Calculated properties

formula & space group & system & theory & remark & magnetic moment [μB per atom] & observed \\
\hline
Ni$_3$YSr$_2$O$_7$ & Pmm2 & - & PBE+U & - & 0.00 & - \\
Ga$_4$VNbSc$_2$Sb$_4$ & C222 & lattice fixed to that of Sc$_2$NbVAl$_4$Sb$_4$ & DFT-PBEsol & - & 0.01 & - \\
Co$_2$Pd$_2$GeSi & P$\bar{6}$m2 & - & DFT-PBE & not the ground state & 0.37 & - \\
Co$_7$Mn & P4/mmm & under biaxial strain of -1.2% in the (001) plane & DFT-PBEsol & - & 1.31 & - \\
thiospinel Cr$_2$ZnS$_4$ & - & - & RPBE & - & 0.86 & saturation moment per atom 0.8571 μB (single crystal, in a saturating field, 1.5 K, pulsed-field magnetisation) \\
ZrVS$_4$ & P2/m & - & HSEsol & - & 0.17 & - \\
Ru$_2$CaPbO$_6$ & I$\bar{4}$2m & - & DFT (r2SCAN) & - & 0.40 & - \\
Ti5Fe4Sb4 & R3m & - & DFT-PBE & - & 0.06 & - \\
Cs2MnF6 & Fm-3m & - & PBE0 & - & 0.33 & - \\
MgCd2NiO4 & P3m1 & - & hybrid DFT (HSE06) & - & 0.25 & - \\
Sn$_2$Mn$_3$V$_3$ & P$\bar{6}$m2 & under biaxial strain of +0.8% in the (0001) plane & SCAN & doubtful & 0.43 & - \\
CoRe$_2$Si & F$\bar{4}$3m & - & WC & - & 0.45 & - \\
ReMoW$_2$SeS$_7$ & - & two-dimensional crystal & DFT (r2SCAN) & - & 0.07 & - \\
Ti2RuIrO8 & Cmm2 & - & revTPSS & - & 0.09 & - \\
MnCo$_2$Fe$_3$ & P$\bar{3}$m1 & under biaxial strain of +2% in the (10$\bar{1}$0) plane & DFT (LDA) & - & 2.07 & - \\
Heusler MnRh2Sn & Fm-3m & - & WC & - & 1.18 & saturation moment per atom 0.775 μB (Heusler, 5 K) \\
RuCoNi & I4mm & - & DFT-PBE & doubtful & 0.40 & - \\
Ni$_2$Pt$_3$CoFe$_2$ & Cmmm & - & DFT-PBEsol & - & 1.27 & - \\
GdCa$_4$Ge$_2$Si & I4/mcm & - & PBE+U & - & 0.00 & - \\
Ni$_2$Pt & I4/mmm & - & DFT (r2SCAN) & - & 0.62 & - \\
Ni$_3$Co & R$\bar{3}$m & +3% (0001) biaxial strain, out-of-plane dimension fixed & DFT-PBEsol & - & 0.90 & unstrained Ni3Co (Fm-3m): saturation moment per atom 0.9 μB (extrapolated to 0 K and infinite field, magnetic induction) \\
FeKCl$_4$ & P2$_1$/c & spin-polarized, FM & DFT (r2SCAN) & - & 0.83 & - \\
monoclinic Na4CoO3 (sodium cobalt oxide) & #9 & - & DFT (r2SCAN) & - & 0.00 & - \\
MoReS$_3$Se & P3m1 & - & DFT-PBE & - & 0.09 & - \\
EuMg & Pm$\bar{3}$m & under uniaxial strain of -3% in the [001] direction & DFT-PBE & - & 3.58 & - \\
RuTiCa$_2$O$_6$ & I4/m & - & DFT-PBE & - & 0.20 & - \\
VPtSe2Te2 & P2/m & - & DFT (LDA) & - & 0.23 & - \\
PtFe$_6$Mn & P4/mmm & - & DFT-PBEsol & doubtful & 0.58 & - \\
Cd$_2$Ni$_3$Co$_3$N$_2$ & Pmmm & - & DFT-PBEsol & - & 0.31 & - \\
cubic perovskite CoLaO$_3$ & - & - & WC & doubtful & 0.31 & CoLaO3 (phase not stated): saturation moment per atom 0.12 μB (10 K, tensile-strained epitaxial film on LSAT(110), magnetization curve) \\
Li$_6$SbFe$_5$O$_{12}$ & C2 & - & DFT (r2SCAN) & - & 0.19 & - \\
Au$_2$Mn & I4/mmm & - & DFT-PBE & - & 1.35 & saturation moment per atom 1.16 μB (tetragonal, in a saturating field, field-induced ferromagnetic state, extrapolated to infinite field and 0 K, magnetization) \\